Simulation summary

We ran PBE on LiCaHf₂Sn₂ (P4̄m2) and found that its net magnetic moment μ is 0.00 μ_B/atom.
We ran r2SCAN+rVV10 on RbAcRh₄As₄ (P4/mmm) and found that its formation energy is -0.81 eV per atom.
When Rb₃Cu₃As₂ (R3̄m) is calculated with r2SCAN+rVV10, the volume per atom is 26.3 Å³ per atom.
We ran r²SCAN on Li3(SO4)Br (P63mc) and found that its formation energy is -1.96 eV per atom.
When K2PdCl4 (P4/mmm) is calculated with r2SCAN+rVV10, the volume per atom is 28.1 Å³ per atom. When it is measured, the volume is 28.77 Å³/atom (diffraction).
When the (0001) surface of BaCu (P63/mmc) is calculated with PBE, the surface energy is 0.21 J m-2.
We ran r²SCAN on a neutral B vacancy in Sr3(BO3)2 (R-3c) (B-rich) and found that its formation energy E_f is 9.71 eV.
We ran PBE on SrNiSn₃ (101) (I4mm) (no spin) and found that its surface energy is 0.69 J m-2.
We ran VASP (PBEsol with hybrid band edges) on 900 °C-annealed BAs with a BP content of 15% and beryllium doping of 10^18.65 cm⁻³ (growth conditions: 900 °C, anion share 0.5, 10^−2 bar hydrogen) and found that its log₁₀ of the hole density in cm⁻³ is 18.54, its acceptor transition level relative to the VBM is 0.0522 eV, its common logarithm of the solubility per cubic centimeter is 19.09 and its chemical-potential supersaturation is -0.211 eV.
When Li₂Ba₂P (P6₃/mmc) is calculated with r²SCAN, the formation energy is -0.52 eV per atom.
When CaSiF6 (R-3) is calculated with r²SCAN, the calculated density is 2.80 g/cc, the ΔE vs. competing phases is -65 meV/atom and the atomization energy per atom is 5.27 eV per atom. When CaSiF6 (phase not stated) is measured, the density is 2.66 g/cm³ (291 K).
When CuGaCl₄ (P4̄2c) is calculated with r²SCAN, the r2SCAN-calculated ε_inf is 1.84.
When LaVO4 (P21/c) is calculated with r²SCAN, the net magnetic moment μ is 0.00 μ_B/atom.
When CsPb₂F₅ (I4/mcm) is calculated with r²SCAN, the volume per atom is 20.6 Å³ per atom.
When PbCu₂O₂ (C2/c) is calculated with r²SCAN, the volume per atom is 15.0 Å³ per atom. Experimentally, it has a volume of 15.08 Å³/atom (diffraction).
When RbPb₂F₅ (I4/mcm) is calculated with r²SCAN, the formation energy is -2.59 eV per atom.
We ran HSE06 on KVO2(OH)2 (P21) and found that its calculated minimum direct band gap is 5.32 eV.
When InSbO4 (I41md) is calculated with a learned potential, on slabs that it relaxed and DFT didn't, the Wulff-averaged surface energy from slabs optimized by a machine learning interatomic potential without DFT relaxation is 1.54 J m-2, the Wulff area fraction of the main facet family from slabs relaxed with a machine-learning potential but not with DFT is 39 %, the flatness of the Wulff polyhedron based on surface slabs relaxed only with a machine-learned force field is 1, the equilibrium crystal shape (ECS) elongation from MLFF-relaxed slabs without DFT relaxation is 1.61 and the Wulff shape sphericity (MLIP-relaxed slabs, no DFT relaxation) is 0.92.
When WTeSe (P3̄m1) is calculated with HSE06+D3, the formation energy is -0.35 eV per atom.
We ran VASP (PBEsol with hybrid band edges) on niobium-doped MoS₂ with a dopant concentration of 10^20.6 cm⁻³, grown at 1100 °C and anion share 0.76 and found that its log₁₀ of the hole density in cm⁻³ is 20.60, its common logarithm of the solubility per cubic centimeter is 20.49 and its chemical-potential supersaturation is 0.0957 eV.
When Pd₃Ga₄ (Im3̄m) is calculated with r²SCAN, the calculated density is 8.86 g/cc, the atomization energy per atom is 3.83 eV per atom and the DOS(E_F) is 0.374 per eV per atom.
When Rb₂LiScCl₆ (Fm3̄m) is calculated with r2SCAN+rVV10, the calculated band gap is 4.23 eV.
We ran r2SCAN+rVV10 on BaCu2SeS (I4mm) and found that its net magnetic moment μ is 0.00 μ_B/atom.
When SmAuSb₂ (P4/nmm) is calculated with r2SCAN+rVV10, the volume per atom is 24.6 Å³ per atom.